DFT results

compound; symmetry; system; functional; remark; result; experimental value
LiIrGa2; Fm-3m; (110) surface, 10.6 Å film; PET-OMAD-S (machine-learned potential); -; surface energy γ 0.99 J/m^2; -
hexagonal La₂TiMoN₄; P6̄m2; neutral Ti-on-Mo antisite (Ti_Mo), 32-atom cell; DFT (LDA); -; near-Fermi-level density of states (DOS, window half-width ≈ 0.4 eV) 0.238 states/eV per atom; -
cubic YCu; Pm3̄m; -; rVV10; -; "Hill-averaged Poisson ratio 0.296; isotropic aggregate V_P 4.462 km/s; polycrystalline transverse sound velocity 2.402 km/s; Debye temperature (elastic) 288.7 K"; "Poisson's ratio = 0.3 (from measured elastic constants); YCu (Pnma): Debye temperature = 260 K (calorimetric, calorimetry 2-80 K)"
CuPt-ordered In₂AsSb; -; (112̄0) slab, 6.7 Å film; PBEsol+D3; -; calculated bandgap energy 0.24 eV; InAs0.50Sb0.50 (alloy, zinc blende, F-43m): band gap = 0.11 eV (film, 5 K, magneto-infrared transmission)
Al₂TeSe; -; Bi-for-Se substitution (Bi_Se) in a sheet, 1 in 12; PBE+D3; -; "calculated largest spacing between adjacent energy levels near the Fermi level 1.234 eV; calculated occupied-unoccupied gap 0.348 eV"; -
orthorhombic ZrSnGe₂O₈; C222; -; DFT-PBEsol; -; "D_calc 5.416 g/cm3; mean nearest-neighbour (NN) spacing 1.928 Å; a-axis length 5.449 Å; unit-cell parameter b 9.981 Å; c 5.448 Å; Sn–neighbour distance averaged over the 6 closest atoms 2.057 Å"; -
trigonal WMo₃S₇Se; P3m1; P-for-S substitution (P_S) (site 2 of 7), 1 in 28; PBE+D3(BJ); -; "a-axis length 3.172 Å; c 24.13 Å; average nearest-neighbor distance at the 3-coordinate dopant site 2.419 Å; change in cell volume per atom -0.585 %"; -
orthorhombic Ba₂Bi₃; Immm; (010) slab, 11.7 Å film; DFT-PBEsol; -; work function 3.70 eV; -
YScAl4N6; Pm; -; PET-MAD-S 1.6 (machine-learned potential); -; "polycrystalline transverse sound velocity 4.730 km/s; Debye temperature (elastic) 711.5 K"; -
2H-SiC; P63mc; (10-10) surface, 13.3 Å film, hydrogen-capped; DFT (LDA); -; E_vac − E_CBM 2.62 eV; -
rhombohedral Ga₂TeSe; R3m; -; rVV10; -; calculated min. direct gap 0.343 eV; GaTe0.5Se0.5 (alloy, monoclinic, C2/m): band gap = 1.8 eV (nanostructure, photoluminescence)
Cd3ZnS2Se2; Cm; (010) surface, 10.3 Å film; DFT-PBEsol; -; ionisation energy 5.90 eV; -
hexagonal NaLaNi₄Si₂; P6̄m2; neutral native La interstitial (Laᵢ), 32-atom cell; DFT (LDA); -; near-Fermi-level density of states (DOS, window half-width ≈ 0.4 eV) 0.638 states/eV per atom; -
HfZrC2; R-3m; neutral O interstitial, 28-atom cell, from the pure elements; MACE-MPA-0 (machine-learned potential); -; E_f 0.16 eV; -
trigonal Si₃C₂Sn; P3m1; (112̄0) slab, 5.3 Å film; DFT-PBE; -; work function 4.63 eV; -
rutile tin dioxide; -; (100) slab, 7.1 Å film; DFT (r2SCAN); -; ionisation energy 8.33 eV; SnO2 (P42/mnm): ionisation energy = 8.6 eV
Ba2ZnWO6; Fm-3m; neutral Zn-on-W antisite, 40-atom cell, from the pure elements; DFT (r2SCAN); -; E_f 11.11 eV; -
titanium nitride; -; (001) slab, 10.4 Å film; DFT (LDA); -; work function 3.19 eV; TiN (Fm-3m): work function = 4.6 eV
orthorhombic Pd₃Fe; Pmmn; (100) slab, 4.4 Å film; DFT-PBE; -; surface energy γ 1.43 J/m^2; -
beta-tin telluride; -; (001) slab, 12.6 Å film; SCAN; doubtful: it includes the strain energy of another functional's geometry; surface energy γ 0.18 J/m^2; -
hexagonal MgBi; P6̄m2; (112̄0) slab, 7.3 Å film; DFT-PBEsol; -; work function 3.98 eV; -
tetragonal K₃NbO₈; I4̄2m; -; LAK; -; "calculated largest spacing between adjacent energy levels near the Fermi level 3.386 eV; calculated occupied-unoccupied gap 3.386 eV"; -
monoclinic HfZrS₄; C2/m; 2D slab, 1 layer; hybrid DFT (HSE06); -; calculated bandgap energy 1.91 eV; -
4H-germanium; P6₃/mmc; (0001) slab, 6.7 Å film, hydrogen-capped; DFT (LDA); -; E_vac − E_CBM 4.09 eV; -
laffittite (AgHgAsS₃); -; neutral Hg monovacancy (V_Hg), 36-atom cell; DFT-PBE; -; "calculated largest spacing between adjacent energy levels near the Fermi level 1.491 eV; calculated occupied-unoccupied gap 0.000 eV"; undoped AgHgAsS3 (Cc): optical gap = 1.9 eV (at an unstated temperature)
monoclinic CdIn₂; C2/m; -; PET-OMAD-S (machine-learned potential); doubtful: it relaxed to a cell whose proportions differ from the given one's by over 8%; lowest q = 0 optical phonon frequency ν_opt (minus sign if imaginary) 36.34 cm^-1; -
lithium telluride; -; slab cut parallel to the (111) plane, about 11 Å thick, with In for the outermost Li; HSE03; -; calculated bandgap energy 2.04 eV; -
cubic MnFePdSi; F4̄3m; Pt-for-Pd substitution (Pt_Pd), 25% Pt; WC; -; "near-Fermi-level density of states (DOS, window half-width ≈ 0.4 eV) 0.447 states/eV per atom; degree of spin polarisation around E_F 47.85 %; net μ_spin per cell 19.88 Bohr magnetons; highest spin magnetic moment among all atomic sites 3.270 Bohr magnetons"; -
rhombohedral BiSbSe₃; R3m; neutral Sb monovacancy (V_Sb), 35-atom cell, from the pure elements; PBE+D3(BJ); -; E_f 2.30 eV; -
monoclinic FeMoGe₂; P2₁; -; DFT-PBE; -; magnetic moment 0.46 μB/atom; -
Ag2PdO2; Immm; (010) surface, 11.4 Å film; DFT (r2SCAN); -; "mean nearest-neighbour (NN) spacing 2.138 Å; extent of the slab's atomic coordinates along the surface normal 9.123 Å; shortest nearest-neighbor distance 2.041 Å"; -
BaHCl; P4/nmm; neutral Cl vacancy, 24-atom cell; DFT-PBEsol; -; "net μ_spin per cell 1 Bohr magnetons; highest spin magnetic moment among all atomic sites 0.015 Bohr magnetons"; -